First-principles data

When cubic titanium orthosilicate [F-43m] is calculated with r2SCAN, the cell volume per atom is 20.5 Å³/atom.

When trigonal Ge7C [P3m1] is calculated with GFN1-xTB (tight binding), the cell volume per atom is 21.5 Å³/atom.

We ran SCAN on trigonal Al3NP2 [P3m1] and found that its cell volume per atom is 16.8 Å³/atom.

When willemite-II silicon nitride is calculated with PBE, the cell volume per atom is 9.8 Å³/atom. Measurements on Si3N4 (P63/m) find a volume of 10.42 Å³/atom (diffraction).

We ran PBE on Ba2TiRuO6 [P4/mmm] (at 6 GPa) and found that its cell volume per atom is 12.7 Å³/atom.

When monoclinic ordered Ge0.5Si0.5O2 [C2] (-1.5% strain applied along the [001] axis) is calculated with PBEsol, the cell volume per atom is 15.7 Å³/atom.

We ran MACE-MPA-0+D3(BJ) (machine-learned potential) on tetragonal ScPb2TaO6 [P4/mmm] and found that its cell volume per atom is 13.6 Å³/atom.

When rhombohedral In5AlN6 [R3] is calculated with SevenNet-l3i5 (machine-learned potential), the cell volume per atom is 15.1 Å³/atom.

We ran r2SCAN on cubic ordered Sn0.5Ge0.5O2 [F-43m] and found that its cell volume per atom is 24.7 Å³/atom.

When tetragonal rutile tin dioxide ((001) biaxial strain, ε = +2%) is calculated with PBE, the cell volume per atom is 13.0 Å³/atom. Measurements on unstrained SnO2 (P42/mnm) find a volume of 11.91 Å³/atom (diffraction).

We ran PBEsol on monoclinic InGaS3 [C2/m] ((001) biaxial strain, ε = -0.5%) and found that its cell volume per atom is 21.4 Å³/atom.

When orthorhombic ordered Si0.5Sn0.5 [C222] is calculated with LDA, the cell volume per atom is 20.6 Å³/atom.

When rhombohedral MgGeTi2O6 [R3] ((11-20) biaxial strain, ε = -1.5%) is calculated with SevenNet-0+D3(BJ) (machine-learned potential), the cell volume per atom is 10.9 Å³/atom.

When tetragonal CoNiCu [I4mm] (-1% strain applied along the [110] axis) is calculated with EAM (force field), the cell volume per atom is 11.2 Å³/atom.

We ran PBE+D3(BJ) on trigonal ordered W0.5Mo0.5Se1.75Te0.25 [P3m1] and found that its cell volume per atom is 20.2 Å³/atom.

We ran PBE+U on orthorhombic NiGaBO4 [Pnma] and found that its cell volume per atom is 9.3 Å³/atom.

When monoclinic ordered Sn0.25Ge0.75Te [C2/m] (+0.8% strain applied along the [001] axis) is calculated with PBEsol, the cell volume per atom is 27.0 Å³/atom.

We ran PBEsol on Mo4Re [C2/m] (+0.5% biaxial strain in the (001) plane) and found that its cell volume per atom is 15.3 Å³/atom.

We ran MACE-MPA-0+D3(BJ) (machine-learned potential) on rhombohedral ordered YAl0.5In0.5N2 [R3m] and found that its cell volume per atom is 12.5 Å³/atom.

We ran PBE on fluorite-type PtAl2 [Fm-3m] and found that its cell volume per atom is 17.5 Å³/atom. Experimentally, it has a volume of 17.20 Å³/atom (diffraction).

When orthorhombic ZrPtSi [Pnma] is calculated with MACE-MPA-0 (machine-learned potential), the cell volume per atom is 16.6 Å³/atom. As measured, it has a volume of 16.17 Å³/atom (295 K, diffraction).

When monoclinic Ge2OF2 [C2/m] is calculated with rev-vdW-DF2, the cell volume per atom is 16.2 Å³/atom.

We ran MACE-MPA-0 (machine-learned potential) on LiCu2P2 [I4/mmm] and found that its cell volume per atom is 14.6 Å³/atom. In experiments on LiCu2P2 (I4/mmm), the volume is 14.43 Å³/atom (diffraction).

When T′-phase praseodymium cuprate is calculated with PET-OMat-S (machine-learned potential), the cell volume per atom is 14.2 Å³/atom. Experimentally, it has a volume of 13.69 Å³/atom (diffraction).

We ran PBE on orthorhombic NaAlAsI [Fmmm] ((010) biaxial strain, ε = +0.5%) and found that its cell volume per atom is 28.3 Å³/atom.

We ran SevenNet-l3i5 (machine-learned potential) on hexagonal ordered Mo0.5W0.5N [P-6m2] (ordered P-6m2 structure with 25% unlike-atom pairs) and found that its cell volume per atom is 10.4 Å³/atom.

When rhombohedral ordered In0.75Ga0.25P [R3m] ((0001) biaxial strain, ε = -0.8%) is calculated with PBEsol+D3(BJ), the cell volume per atom is 23.5 Å³/atom.

We ran PBEsol on monoclinic ordered NbAs0.25P0.75 [C2] ((010) biaxial strain, ε = +1%) and found that its cell volume per atom is 16.1 Å³/atom.

We ran PET-OMAD-S (machine-learned potential) on rhombohedral strontium subnitride [R-3m] (+2.4% strain applied along the [0001] axis) and found that its cell volume per atom is 31.3 Å³/atom.

When orthorhombic cesium lead bromide (-1% strain applied along the [100] axis) is calculated with PBEsol, the cell volume per atom is 36.6 Å³/atom. When unstrained CsPbBr3 (Pnma) is measured, the volume is 39.83 Å³/atom (diffraction).

When orthorhombic ordered AgAuS0.5Se0.5 [Amm2] is calculated with SevenNet-0 (machine-learned potential), the cell volume per atom is 23.1 Å³/atom.

When chalcopyrite silver gallium sulfide [I-42d] is calculated with LDA, the cell volume per atom is 20.5 Å³/atom. Measurements on it find a volume of 21.15 Å³/atom (diffraction).